With HSE06, we obtain for delafossite CuRhO2 a calculated minimum direct energy gap of 3.01 eV and a calculated E_gap with SO coupling of 2.26 eV. In experiments on CuRhO2 (R-3m), the optical gap is 1.9 eV (roughly, at an unstated temperature, by diffuse reflectance, on a powder).
With HSE06, we obtain for K2Ca2Ge2O7 (space group P-31m) a calculated minimum direct energy gap of 5.69 eV and a calculated E_gap with SO coupling of 5.62 eV.
Calculations on Cs4Cl3F (space group Cmmm) with r²SCAN+rVV10 yield a calculated minimum direct energy gap of 5.32 eV.
Calculations on Fr3Sr2F7 (space group I4/mmm) with HSE06 yield a calculated minimum direct energy gap of 7.37 eV, a calculated E_gap with SO coupling of 7.09 eV and a calculated direct band gap with SOC of 7.14 eV.
Calculations on BiCdBr (space group Cm) with HSE06 yield a calculated minimum direct energy gap of 1.30 eV, a calculated E_gap with SO coupling of 0.40 eV and a calculated direct band gap with SOC of 0.58 eV.
With r2SCAN, we obtain for RbP2IO8 (space group C2/m) a calculated minimum direct energy gap of 3.21 eV and a calculated E_gap with SO coupling of 2.69 eV.
With HSE06, we obtain for K2PdP2 (space group Cmcm) a calculated minimum direct energy gap of 1.88 eV and a calculated E_gap with SO coupling of 1.78 eV.
With HSE06, we obtain for NaIn2VF6 (space group R-3m) a calculated minimum direct energy gap of 3.40 eV.
Calculations on MgMnTe2 (space group R3m) with r²SCAN+rVV10 yield a calculated minimum direct energy gap of 2.32 eV and a calculated E_gap with SO coupling of 2.04 eV.
Calculations on BaMn2FeSi2O9 (space group C2) with r²SCAN+U yield a calculated minimum direct energy gap of 1.07 eV.
With HSE06, we obtain for LiIn2PaS6 (space group R3) a calculated minimum direct energy gap of 2.67 eV, a calculated E_gap with SO coupling of 2.60 eV and a calculated direct band gap with SOC of 2.65 eV.
With HSE06, we obtain for RbK5F6 (space group C2/m) a calculated minimum direct energy gap of 8.14 eV and a calculated E_gap with SO coupling of 8.11 eV.
Calculations on platinum(II) sulfate (space group Cc) with HSE06 yield a calculated minimum direct energy gap of 3.73 eV, a calculated E_gap with SO coupling of 3.44 eV and a calculated direct band gap with SOC of 3.55 eV.
With HSE06, we obtain for TiSnO3 (space group P21/m) a calculated minimum direct energy gap of 3.21 eV, a calculated E_gap with SO coupling of 3.08 eV and a calculated direct band gap with SOC of 3.20 eV. When TiSnO3 (R-3) is measured, the band gap is 1.82 eV (powder, diffuse reflectance).
With HSE06, we obtain for CsPb(BF4)Cl2 (space group P-4m2) a calculated minimum direct energy gap of 4.61 eV, a calculated E_gap with SO coupling of 3.31 eV and a calculated direct band gap with SOC of 3.53 eV.
With HSE06, we obtain for InHCl (space group I4/mmm) a calculated minimum direct energy gap of 3.53 eV and a calculated E_gap with SO coupling of 3.45 eV.
With HSE06, we obtain for Rb3Ba2UTe6 (space group C2/m) a calculated minimum direct energy gap of 1.42 eV.
With HSE06, we obtain for AcO(NO3) (space group Pmmn) a calculated minimum direct energy gap of 4.05 eV, a calculated E_gap with SO coupling of 3.99 eV and a calculated direct band gap with SOC of 4.02 eV.
Calculations on BaSrMgSbP (space group Cmc21) with HSE06 yield a calculated minimum direct energy gap of 1.37 eV, a calculated E_gap with SO coupling of 1.11 eV and a calculated direct band gap with SOC of 1.27 eV.
Calculations on Mg2SBr2 (space group P-3m1) with HSE06 yield a calculated minimum direct energy gap of 5.22 eV and a calculated E_gap with SO coupling of 4.88 eV.
With HSE06, we obtain for NaPtF5 (space group C2/c) a calculated minimum direct energy gap of 2.48 eV, a calculated E_gap with SO coupling of 2.56 eV and a calculated direct band gap with SOC of 2.56 eV.
Calculations on spinel MgTi2S4 (space group Fd-3m) with HSE06 yield a calculated minimum direct energy gap of 1.16 eV.
Calculations on Fe3Cr2Sn(PO4)6 (space group P1) with HSE06 yield a calculated minimum direct energy gap of 1.75 eV.
Calculations on RaHCl (space group P4/nmm) with HSE06 yield a calculated minimum direct energy gap of 4.67 eV, a calculated E_gap with SO coupling of 4.59 eV and a calculated direct band gap with SOC of 4.66 eV.
Calculations on HfNF (space group Pmmn) with HSE06 yield a calculated minimum direct energy gap of 3.47 eV, a calculated E_gap with SO coupling of 3.48 eV and a calculated direct band gap with SOC of 3.48 eV.
Calculations on K3Na2ReO6 (space group C2/m) with HSE06 yield a calculated minimum direct energy gap of 3.76 eV, a calculated E_gap with SO coupling of 3.61 eV and a calculated direct band gap with SOC of 3.69 eV.
Calculations on SrCaTi2O6 (space group Cmcm) with HSE06 yield a calculated minimum direct energy gap of 3.59 eV and a calculated E_gap with SO coupling of 3.57 eV.
With HSE06, we obtain for Na2Ga2O2SeS (space group Pm) a calculated minimum direct energy gap of 3.57 eV and a calculated E_gap with SO coupling of 3.49 eV.
Calculations on C16H18ClNO2S (space group P-1) with HSE06 yield a calculated minimum direct energy gap of 4.73 eV and a calculated E_gap with SO coupling of 4.71 eV.
With HSE06, we obtain for AgAlBrCl3 (space group P1) a calculated minimum direct energy gap of 5.03 eV and a calculated E_gap with SO coupling of 4.83 eV.
Calculations on K3AuBi2 (space group C2/c) with r²SCAN+rVV10 yield a calculated minimum direct energy gap of 1.02 eV and a calculated E_gap with SO coupling of 0.54 eV.
Calculations on Y2TeO6 (space group P21/c) with HSE06 yield a calculated minimum direct energy gap of 5.46 eV, a calculated E_gap with SO coupling of 5.47 eV and a calculated direct band gap with SOC of 5.47 eV.